First-principles data

crystal & space group & case & method & remark & result & experiment \\
\hline
Zr5W2Ge2C6 & P63/mmc & - & r²SCAN & - & E_form -0.61 eV atom⁻¹ & - \\
Ga₂Te₃ & Imm2, orthorhombic & - & r²SCAN with spin-orbit coupling & - & r2SCAN spin splitting at the valence band maximum 0.000 meV; linear spin-splitting coefficient at the valence band maximum (r2SCAN) 0.20 eV Å; proportion of Rashba-type spin texture at the VB edge calculated with r²SCAN 30 %; r2SCAN share of the spin texture along one axis near the VBM 96 %; r²SCAN-calculated overall uniaxial share of spin polarisation at the valence band edge 96 % & - \\
PoO(TeO₃) & C2/c, monoclinic & - & r²SCAN+rVV10 & - & shear modulus G 33 GPa; Young's modulus of elasticity 80 GPa & - \\
ordered Ga₀.₅Al₀.₅BO₃ & Cc, monoclinic & V_O⁰ center & r²SCAN & - & change in net magnetic moment per vacancy 0.00 μB & - \\
Ca₃CuGa₂P₃S & R3̄m, rhombohedral & - & r²SCAN & - & total magnetic moment per atom 0.00 μB/atom & - \\
(NH₄)₈MnO₄(IO₄)₇ & P4̄, tetragonal & - & HSE06+D3 & - & calculated band gap with SOC 3.93 eV; density 3.00 g/cm³; E_compound − E_competing phases 372 meV per atom & - \\
GeSi2C3 & Cmc21 & - & HSE06+D3 & - & total magnetic moment per atom 0.00 μB/atom & - \\
(001) Y₉Co₈Ga₂Al₅ surface & Pm, monoclinic & - & r²SCAN & - & E_surf 1.26 J/m2 & - \\
HoCoGe₂ & Cmcm, orthorhombic & - & r²SCAN & 4f moments left out & total magnetic moment per atom 0.00 μB/atom & - \\
(111) Heusler Co₂MnSi surface & - & - & r²SCAN & - & E_surf 2.81 J/m2 & - \\
Ba₂Sn & Pnma, orthorhombic & - & HSE06 & - & calculated Eg 0.37 eV & - \\
ZrRh₂Pd₂ & Cmmm, orthorhombic & - & r²SCAN & - & E_form -0.65 eV atom⁻¹ & - \\
Li3SiTe3 & C2/m & - & r²SCAN+rVV10 & - & E_form -0.75 eV atom⁻¹ & - \\
Os₄ZnAl₆Si & P2₁, monoclinic & - & r²SCAN & - & cell volume per atom 13.6 Å3/atom & - \\
(110) C-type Nd₂O₃ surface & - & - & r²SCAN & on (110), C next to Nd, H to O & CH₄ dissociated-state energy with the fragments next to each other (r2SCAN meta-GGA) -0.67 eV & - \\
Nd4SmTbTa2N8 & C2 & (20-1) surface & r²SCAN & - & E_ads(N) from r2SCAN -0.04 eV & - \\
MnIrSi₂ & Fm3̄m, cubic & compare: mixture & LDA & - & LDA equilibrium volume 11.56 Å3/atom; E_f (LDA) -0.528 eV atom⁻¹ & - \\
Mn₂InTaO₆ & R3, rhombohedral & - & r²SCAN+U & - & cell volume per atom 12.0 Å3/atom & - \\
Cs₄NiAs₂ & R3̄m, rhombohedral & - & r²SCAN & - & density 3.96 g/cm³; E_compound − E_competing phases -7 meV per atom; cohesive energy (E_coh) 2.31 eV atom⁻¹ & - \\
chalcopyrite CuBTe₂ & - & - & r²SCAN+rVV10 & - & density 6.39 g/cm³; cohesive energy (E_coh) 3.73 eV atom⁻¹ & - \\
(013) HfCoP surface & Pnma, orthorhombic & no spin & r²SCAN+rVV10 & - & E_vac − EF 4.04 eV & - \\
CaNdAlO₄ & I4mm, tetragonal & - & HSE06 & - & E_form -3.27 eV atom⁻¹ & - \\
BiSbSe₃ & R3m, rhombohedral & - & HSE06 with spin-orbit coupling & - & calculated Eg 0.15 eV & - \\
ordered Cd₀.₅Zn₀.₅Se₀.₅S₀.₅ & Pmn2₁, orthorhombic & - & HSE06 & - & calculated Eg 2.25 eV & Cd0.5Zn0.5Se0.5S0.5 (wurtzite, P63mc): band gap = 2.43 eV (film, 300 K, optical transmission) \\
Co2Ni2BeSi3 & Pn-3m & - & r²SCAN & - & shear modulus G 87 GPa; Young's modulus of elasticity 231 GPa & - \\
Ca3Ge4S7 & R3 & - & HSE06 & - & calculated Eg 2.35 eV & - \\
TlInS₂ & R3̄m, rhombohedral & - & HSE06 & - & calculated Eg 1.29 eV & TlInS2 (C2/c): band gap = 2.2 eV (indirect) \\
(100) BaRu₆O₁₂ surface & P4/n, tetragonal & - & BEEF-vdW, on RPBE's structures & - & E_ads(H) from BEEF-vdW -0.99 eV; E_ads(S) from BEEF-vdW -0.67 eV; hydrogen adsorption energy minus sulfur adsorption energy with the BEEF-vdW functional -0.32 eV & - \\
TiNiCu₂ & Pmmn, orthorhombic & - & r²SCAN & - & cell volume per atom 12.2 Å3/atom & - \\
InN & P42/mnm & - & HSE06 & - & calculated Eg 0.82 eV & InN (wurtzite, P63mc): band gap = 0.7 eV (298 K, approximate) \\
(101) Bi₂MgTe₄ surface & C2/m, monoclinic & - & r²SCAN+rVV10 & - & IP 5.30 eV & - \\
Ti₃BeGe₄Sb₂ & P4/nmm, tetragonal & - & r²SCAN & - & density 6.76 g/cm³; E_compound − E_competing phases 20 meV per atom; cohesive energy (E_coh) 4.24 eV atom⁻¹; electronic DOS g(EF) 0.32 per eV per atom & - \\